Compound; Space group; Case; Functional; Remark; Result; expt.
BeSiCTe; -; ultrathin sheet; PBE+D3(BJ); doubtful; electron affinity 4.3 eV; -
Sc2AlN3; Immm; -; GGA-PBEsol; -; computed smallest direct gap 1.568 eV; -
HfSiC₂; P6₃mc, No. 186; -; MACE-MPA-0 (machine-learned potential); without LO-TO splitting; top optical phonon 623 cm⁻¹; -
ordered Hf₀.₅Zr₀.₅O₂; P-4m2, No. 115; (100) plane strained biaxially by +2.4%, remaining dimensions unchanged; HSE06@PBE; -; computed band gap 6.2 eV; -
In₃BN₄; Pm, No. 6; -; PET-OMAD-S (machine-learned potential); -; volume 13 Å³ per atom; -
HfZr₅N₆; C2/m, No. 12; (010) in-plane biaxial strain of +1.5%; PET-OMAD-S (machine-learned potential); -; "energy relative to the unstrained cell 7.019 meV/atom; mean in-plane stress, positive in tension 6.325 GPa"; -
ordered Zr₀.₅Ti₀.₅O₂; Pmn2₁, No. 31; (010) in-plane biaxial strain of +0.8%; GGA-PBEsol; -; computed smallest direct gap 3.348 eV; unstrained Zr0.5Ti0.5O2 (alloy, Pbcn): band gap 3.65 eV (diffuse reflectance at room temperature)
ordered Ge₀.₅Sn₀.₅O₂; C2, No. 5; -; mBJ; -; mean electron mass 0.73 electron masses; -
ordered Ge₀.₂₅Si₀.₇₅O₂; P2/m, No. 10; -3.6% uniaxial deformation along [100]; GW (G₀W₀@PBE); -; computed smallest direct gap 6.199 eV; -
wurtzite indium antimonide; -; -; RPBE; -; volume 38 Å³ per atom; InSb (F-43m): volume 33.85 Å³/atom (diffraction)
CuAu-type Ga₀.₅In₀.₅As; -; (001) in-plane biaxial strain of -0.5%; GGA-PBEsol; -; "energy relative to the unstrained cell 0.370 meV/atom; mean in-plane stress, positive in tension -0.449 GPa"; -
FeGa₂; P4/mmm, No. 123; using the FeSi₂ cell parameters; MACE-MPA-0 (machine-learned potential); -; lowest optical phonon at the zone centre (negative if imaginary) 146.8 cm⁻¹; -